Calculated properties

PBEsol run on LiPdGa2 [Fm-3m], +2.4% biaxial strain in the (001) plane, other dimensions held finished: frequency of the lowest Γ-point optical mode (negative values denote imaginary frequencies) = 125.1 cm^-1
PET-MAD-S 1.6 (machine-learned potential) run on body-centered cubic sodium finished: volume = 37.6 Å³ per atom [experiment: volume = 37.71 Å³/atom (5 K, diffraction)]